First-principles data

[LAK] Ga2AlAs3 (P3m1), +2% uniaxial strain along [11-20]: calculated band-gap energy = 1.46 eV
[HSE06] MgSiN2 (#160): calculated band-gap energy = 2.72 eV; vs experimental value: MgSiN2 (wurtzite-type superstructure, orthorhombic, Pna21): band gap 5.6 eV (powder, X-ray absorption and emission spectroscopy)
[LDA] Fe3Pt2 (P4/mmm), spins ferromagnetic: calculated band-gap energy = 0.00 eV
[HSE06@PBE] SnWS5 (C2), +1.5% shear strain between [010] and [100] (remark: doubtful: the cells may differ in a second way, such as a distortion that only some of them made, so their differences needn't come from the stated change): calculated band-gap energy = 1.10 eV
[PBE] tetragonal GeO2, (100)-plane biaxial strain: +2% (remark: doubtful): calculated band-gap energy = 0.93 eV; vs experimental value: unstrained GeO2 (rutile, P42/mnm): band gap 4.68 eV
[r2SCAN] Fe5Co3Mn2 (#123): calculated band-gap energy = 0.00 eV
[optB88-vdW] Ti2WMoTe8 (#187): calculated band-gap energy = 0.00 eV
[PBE] Ta2B (#140): calculated band-gap energy = 0.00 eV; vs experimental value: band gap 0 eV (C16 (Al2Cu type), a metal, no gap)
[LDA] LaYGa2O6 (#123): calculated band-gap energy = 2.94 eV
[HSE03] In2GeS (R3m): calculated band-gap energy = 0.00 eV
[SCAN] SnSSe (#156): calculated band-gap energy = 0.83 eV; vs experimental value: SnSSe (alloy, P-3m1): band gap 1.59 eV (nanostructure, diffuse reflectance)
[PBEsol] Li2AgSb (#63): calculated band-gap energy = 0.16 eV
[PBE] SnGeHf2O8 (#35), 4 GPa: calculated band-gap energy = 2.45 eV
[HSE06] BiScSeTe2, atomically thin sheet: calculated band-gap energy = 1.31 eV
[PBEsol] Ta5Ti2Ru7 (#123), (001)-plane biaxial strain: +0.75%: calculated band-gap energy = 0.00 eV
[GW (G₀W₀@PBE)] Al3PAs2 (#36): calculated band-gap energy = 2.47 eV
[HSE06] InScAl2N4 (#156), constrained to the InGaAl2N4 lattice: calculated band-gap energy = 2.85 eV
[LDA] BaCu2Se2 (#139): calculated band-gap energy = 0.40 eV; vs experimental value: BaCu2Se2 (Pnma): optical gap 1.8 eV (roughly, at room temperature, by optical transmission and diffuse reflectance, on a polycrystal)
[B3PW91] Ge3SSeTe (#156): calculated band-gap energy = 1.25 eV
[HSE06@PBE] NaBiCl4, atomically thin sheet, in-plane εxx = εyy = +4%: calculated band-gap energy = 3.57 eV
[HSE06@PBE] K2Hg3Ge2Se8 (#5), constrained to the K2Hg3Ge2S8 lattice: calculated band-gap energy = 1.51 eV
[AM05] NaSn2As2 (#166): calculated band-gap energy = 0.00 eV; vs experimental value: band gap 0 eV (a metal, no gap)
[PBEsol] SrPbRhO4 (#107): calculated band-gap energy = 0.00 eV
[PBE+D3(BJ)] SrHgPI (#25): calculated band-gap energy = 0.90 eV